| crystal | space group | system | theory | theoretical min. direct gap [eV] | lab value |
|---|---|---|---|---|---|
| hexagonal trisodium antimonide | P63/mmc, no. 194 | - | GLLB-SC | 1.886 | band gap 1.1 eV (hexagonal, Na3As type, n-type) |
| Ba3PSb | Pmm2 | - | PBEsol | 0.242 | - |
| InSc2AlO6 | R3, no. 146 | - | HSE06 | 5.530 | - |
| Sn3Si5Ge8 | Cm | Cm order with 50% unlike pairs | HSE06 | 0.633 | - |
| rutile MgF2 | P42/mnm | +3% biaxial strain in the (001) plane, other dimensions held | HSE06@PBE | 8.768 | unstrained MgF2 (P42/mnm): band gap 12.4 eV (reflectance) |
| W3MoS2Se6 | P3m1, no. 156 | - | GFN1-xTB (tight binding) | 0.940 | - |
| MgCd3O4 | P3m1, no. 156 | - | r2SCANh | 1.260 | - |
| Cu4InGa3O8 | P-3m1, no. 164 | +1.5% [11-20]/[0001] shear strain | PBEsol | 1.130 | - |
| tetragonal tungstia | P4/nmm, no. 129 | +1.6% (001) biaxial strain | GW (G0W0 from PBE) | 1.049 | unstrained WO3 (P21/c): smallest direct gap 3.5 eV (direct optical gap, photoelectrochemical) |
| SnHfO4 | Cmmm, no. 65 | - | LDA | 2.267 | - |
| GaAl2P3 | P3m1 | - | GW (G0W0 from PBE) | 3.029 | - |
| GaAlSb2 | P-4m2, no. 115 | - | PBEsol0 | 1.549 | - |